Computed values

chalcopyrite cadmium germanium diphosphide was studied in PET-MAD-S 1.6+D3(BJ) (machine-learned potential), where its elastic constant C44 equals 46.95 GPa, its Poisson's ratio (Hill average) equals 0.293, its longitudinal speed of sound in a polycrystal equals 5.066 km/s, its transverse speed of sound in a polycrystal equals 2.740 km/s and its elastic Debye temperature equals 324.2 K. In the lab, it shows a Debye temperature of 340 K.

LiCdPSe4 (I-4) was studied in MACE-MPA-0 (machine-learned potential), where its elastic constant C44 equals 8.94 GPa, its Poisson's ratio (Hill average) equals 0.332, its longitudinal speed of sound in a polycrystal equals 2.738 km/s, its transverse speed of sound in a polycrystal equals 1.372 km/s and its elastic Debye temperature equals 150.2 K.

Within MACE-MPA-0 (machine-learned potential), tetragonal zinc orthosilicate (I-42m) is found to have an elastic constant C44 of 54.95 GPa, a Poisson's ratio (Hill average) of 0.335, a longitudinal speed of sound in a polycrystal of 6.026 km/s, a transverse speed of sound in a polycrystal of 3.000 km/s and an elastic Debye temperature of 427.5 K. In experiments on Zn2SiO4 (willemite, R-3), the Debye temperature is 815 K (298 K, calorimetric, effective value from room-temperature heat capacity).

rhombohedral Ga7AlP4As4 (R3m) was studied in PET-OMat-S (machine-learned potential), where its elastic constant C44 equals 38.09 GPa, its Poisson's ratio (Hill average) equals 0.237 and its Vickers hardness (empirical estimate) equals 6.444 GPa.

tetragonal La4YCu5 (P4/mmm) was studied in PET-OMat-S (machine-learned potential), where its elastic constant C44 equals 21.31 GPa, its Poisson's ratio (Hill average) equals 0.336, its longitudinal speed of sound in a polycrystal equals 3.525 km/s, its transverse speed of sound in a polycrystal equals 1.752 km/s and its elastic Debye temperature equals 203.8 K.

rhombohedral CdAt2 (R-3m) was studied in PET-MAD-S 1.6+D3(BJ) (machine-learned potential), where its elastic constant C44 equals 7.80 GPa and its Poisson's ratio (Hill average) equals 0.292.

rhombohedral Sc6BiO12 (R-3) was studied in MACE-MPA-0 (machine-learned potential), where its elastic constant C44 equals 69.21 GPa, its Poisson's ratio (Hill average) equals 0.302, its longitudinal speed of sound in a polycrystal equals 6.903 km/s, its transverse speed of sound in a polycrystal equals 3.677 km/s and its elastic Debye temperature equals 530.6 K.

SrRu2O6 (P-31m) was studied in r2SCAN, where its elastic constant C44 equals 39.27 GPa, its Poisson's ratio (Hill average) equals 0.330, its longitudinal speed of sound in a polycrystal equals 5.489 km/s, its transverse speed of sound in a polycrystal equals 2.765 km/s and its elastic Debye temperature equals 386.2 K.